Calculated properties

Within DFT (PBEsol), CoTiSi (#62) is found to have a reflectance (589 nm) of 56.72 %, a real part of the complex refractive index at 589 nm of 3.616, a real part of the complex refractive index at 193 nm of 1.742 and an extinction coefficient k at 193 nm of 1.823.
Zr3Sn (Cmcm) was studied in PET-MAD-S 1.6 (machine-learned potential), where its formation enthalpy equals -0.41 eV per atom.
Within rVV10, Sn2InAu4Sb (#139) is found to have a mean atomic volume of 24.8 Å³ per atom.
Ga3CrMn2 (#123) was studied in PBEsol+DMFT (remark: not the ground state), where its computed energy band gap equals 0.00 eV.
Within DFT (r2SCAN), AgScBaSe3 (#11) ((001) biaxial strain, ε = -1.6%) is found to have a mh* (harmonic average over directions) of 0.482 m_e, an E(ε) − E(0) of 3.038 meV atom⁻¹ and an average in-plane stress (σxx + σyy)/2 (tensile > 0) of -1.047 GPa.
Al3BN4 (R3m) was studied in DFT (PBEsol), where its mh* (harmonic average over directions) equals 0.720 m_e.
Within SCAN, Cd2RuZr6 (#189) is found to have a density of states within about 0.2 eV of the Fermi energy of 1.113 states/eV per atom.
In3As2Sb (#164) was studied in DFT (r2SCAN), where its unit cell dimension a equals 4.064 Å, its c-axis length equals 10.38 Å, its calculated density equals 6.889 g/cm3 and its average nearest-neighbour interatomic distance equals 2.860 Å.
Within DFT (r2SCAN), Sn4H8N2S2 (#15) ((001) biaxial strain, ε = -1%) is found to have a mh* (harmonic average over directions) of 2.329 m_e.
L12 Ir3Nb was studied in DFT (r2SCAN), where its formation enthalpy equals -0.67 eV per atom.
CoZr2As2 (#194) was studied in optB88-vdW, where its net magnetic moment μ equals 0.10 μ_B/atom.
GaZr4Si (#97) (under 3 GPa pressure) was studied in hybrid DFT (HSE06), where its density of states within about 0.2 eV of the Fermi energy equals 0.583 states/eV per atom.
NaGaBi (C2/m) (+3.6% shear strain between [100] and [010]) was studied in PBEsol+D3(BJ), where its computed energy band gap equals 0.00 eV.
Pt2Pd2Rh (#12) was studied in MACE-MPA-0 (machine-learned potential), where its bulk modulus K equals 210 GPa.
CoOs4Hf5 (#123) ((001) biaxial strain, ε = -3%) was studied in hybrid DFT (HSE06), where its net magnetic moment μ equals 0.13 μ_B/atom.
VBiAs2 (#160) was studied in RPA@r2SCAN (remark: doubtful: it includes the strain energy of another functional's geometry), where its formation enthalpy equals -0.01 eV per atom.
ordered Sn0.125Si0.875 (#115) was studied in SevenNet-0 (machine-learned potential), where its lowest zone-centre optic mode frequency (negative when imaginary) equals 90.89 1/cm.
Within hybrid DFT (HSE06), CoPSe4 (#12) is found to have a computed smallest valence-to-conduction band gap at the same k-point of 0.588 eV.
Within DFT (PBEsol), Al7GaP2As6 (#6) (remark: doubtful) is found to have an effective mass of electrons of 0.32 m_e.
Ga2In3NSb4 (#44) was studied in DFT (r2SCAN), where its mean atomic volume equals 27.9 Å³ per atom.
Within PET-MAD-S 1.6 (machine-learned potential), divanadium carbide (V2C) (#164) is found to have a mean atomic volume of 10.7 Å³ per atom. In experiments on V2C (Pbcn), the volume is 10.99 Å³/atom (diffraction).
Within DFT (PBEsol), TiNiSi-type CoMnGe is found to have a maximum first-shell Co–neighbour separation r_max of 2.334 Å.
Within DFT (r2SCAN), Al2CuCoAg2Ti2 (#115) (remark: doubtful; without LO-TO splitting) is found to have a highest optical phonon frequency at Γ of 297 1/cm.
Within MS-PBEl, Mg4SrGe3 (#123) is found to have a density of states within about 0.2 eV of the Fermi energy of 0.151 states/eV per atom.
Within DFT (r2SCAN), InScY6N8 (#10) is found to have an effective mass of electrons of 0.28 m_e.
CdZnSr4Si4O2S12 (#81) was studied in DFT (r2SCAN), where its computed energy band gap equals 3.72 eV.
Within hybrid DFT (HSE06), Ga5NiCoLa (#12) (remark: doubtful: it includes the strain energy of another functional's geometry) is found to have an energy relative to the ordered Imm2 structure of -3.680 meV atom⁻¹.
Within PET-OMAD-S (machine-learned potential), RuGeO4 (#65) is found to have a mean atomic volume of 10.0 Å³ per atom.
CoMnCaBaO5 (#139) (under uniaxial strain of +1% in the [001] direction) was studied in optPBE-vdW, where its net magnetic moment μ equals 0.54 μ_B/atom.
Within DFT (r2SCAN), Ga4ZnHg3Sr2 (#115) is found to have a density of states within about 0.2 eV of the Fermi energy of 0.332 states/eV per atom.
Within DFT (PBEsol), ZnCo2Lu3 (#123) is found to have a mean atomic volume of 17.7 Å³ per atom.
SnBaO2 (#59) was studied in hybrid DFT (HSE06), where its computed energy band gap equals 2.12 eV.